Computed values

With PBEsol, we obtain for rhombohedral IrMo (R3̄m, rhombohedral) (+4.5% biaxial strain in the (0001) plane) an out-of-plane strain ε⊥ for the (0001) orientation of -2.354 %. Calculations on monoclinic Co₅Fe₇Ni₂ (P2/m, monoclinic) (-2% uniaxial strain along [001]) with EAM (force field) yield an energy difference ΔE with respect to the unstrained lattice of 1.008 meV/atom and a uniaxial normal stress (compression negative) of -1.410 GPa. With PBEsol, we obtain for CdZn3O4 (Amm2) (remark: doubtful: the gap is so narrow that the bands may be inverted) an average electron effective mass of 0.09 m_e. With PBE, we obtain for trigonal ordered Cd₀.₅Zn₀.₅S₀.₅Se₀.₅ (P3m1, trigonal) (-3% biaxial strain in the (0001) plane, other dimensions held) an average electron effective mass of 0.12 m_e. Calculations on hexagonal Al₃C₃In (P6̄m2, hexagonal) (-0.5% uniaxial strain along [0001]) with LDA yield a volume of 13.1 A^3/atom. With GW (G0W0@PBE), we obtain for rhombohedral STO (SrTiO₃) (R3m, rhombohedral) (on the lattice of BaTiO3) a calculated band gap of 4.03 eV. Measurements on unstrained SrTiO3 (perovskite, Pm-3m) find a band gap of 3.25 eV (ellipsometry). Calculations on Si2GeC (P-4m2) (+1.6% uniaxial strain along [110]) with GFN1-xTB (tight binding) yield a volume of 16.4 A^3/atom. With PBE, we obtain for rhombohedral ordered Sc₀.₅In₀.₅N (R3̄m, rhombohedral) (-3% uniaxial strain along [0001]) a volume of 12.1 A^3/atom. With PBE, we obtain for orthorhombic ordered TiSi₀.₅Ge₀.₅ (Pmmm, orthorhombic) (+3% biaxial strain in the (001) plane) a unit cell dimension a of 3.776 angstrom, a b-axis lattice constant of 3.905 angstrom, a length of lattice vector c of 4.243 angstrom, a density of 5.214 g/cm3, a ⟨dNN⟩ of 2.716 angstrom and a shortest center-to-vertex distance in the Ti coordination polyhedron of 2.716 angstrom. With PBEsol, we obtain for monoclinic GeO₈PbSi₂ (C2, monoclinic) an average electron effective mass of 0.79 m_e. Calculations on Zr4Mo5Fe3 (C2/m) with PBE yield a unit cell dimension a of 9.176 angstrom, a b-axis lattice constant of 5.218 angstrom, a length of lattice vector c of 8.998 angstrom, a density of 8.295 g/cm3, a ⟨dNN⟩ of 2.730 angstrom and a conventional unit cell angle β of 109.9 °. Calculations on orthorhombic C₂Ge₂Pb₃Sn (Pmm2, orthorhombic) with PBE yield a volume of 25.4 A^3/atom. With PBE, we obtain for orthorhombic ordered Ga₀.₅Al₀.₅P₀.₅Sb₀.₅ (Pmm2, orthorhombic) (on the lattice of GaAlAsSb) a lowest zone-centre optic mode frequency (negative when imaginary) of 80.75 1/cm. Calculations on Si2GeSn (P-4m2) (-2.4% biaxial strain in the (001) plane) with HSE06 yield a calculated direct gap Eg,dir of 0.944 eV. Calculations on orthorhombic ordered Mg₀.₂₅Zn₀.₇₅O (Pmm2, orthorhombic) (-2% biaxial strain in the (001) plane) with rigid-ion Morse (force field) yield a volume of 11.7 A^3/atom. Calculations on monoclinic MoNbO₄ (C2/m, monoclinic) (-1.2% biaxial strain in the (010) plane) with r²SCAN yield a unit cell dimension a of 9.209 angstrom, a b-axis lattice constant of 4.010 angstrom, a length of lattice vector c of 7.913 angstrom, a density of 6.264 g/cm3, a ⟨dNN⟩ of 1.964 angstrom and a shortest center-to-vertex distance in the Nb coordination polyhedron of 1.916 angstrom. With r²SCAN, we obtain for trigonal AlAsGa₂P₂ (P3m1, trigonal) (remark: without LO-TO splitting) a maximum zone-center phonon frequency (no LO-TO splitting) of 429 1/cm. Calculations on a sheet of GeSb2Se2Te2 (+2% uniaxial strain in its plane, at right angles to a shortest lattice vector) with LDA (remark: doubtful) yield an electron affinity χ of 4.50 eV. Calculations on rhombohedral AuC₂N₂Na (R3̄, rhombohedral) with r²SCAN yield a calculated direct gap Eg,dir of 1.754 eV. Calculations on monoclinic ordered Sc₀.₅In₀.₁₂₅Al₀.₂₅Ga₀.₁₂₅N (P2/m, monoclinic) (+2% uniaxial strain along [010]) with PBEsol yield a volume of 10.6 A^3/atom. With rigid-ion Morse (force field), we obtain for anatase-type zirconium dioxide (I4₁/amd, tetragonal) a volume of 14.2 A^3/atom. As measured, ZrO2 (P21/c) has a volume of 11.88 Å³/atom (diffraction). Calculations on rhombohedral ordered OsGe₀.₂₅Si₀.₇₅ (R3, rhombohedral) (+1.5% biaxial strain in the (11-20) plane) with mBJ (remark: doubtful) yield a hole effective mass mh* harmonically averaged over directions of 0.845 m_e. With PBEsol, we obtain for orthorhombic Al₂AsInP₂ (Imm2, orthorhombic) a shear sound speed (polycrystalline) of 3.222 km/s and a θD^el of 377.4 K. With PBE, we obtain for tetragonal Al₄Co (I4/m, tetragonal) (remark: doubtful: it includes the strain energy of another functional's geometry) an E_form of -0.16 eV atom⁻¹. Measurements on Al4Co (γ) find a formation enthalpy of -161 kJ/mol, or -0.334 eV/atom.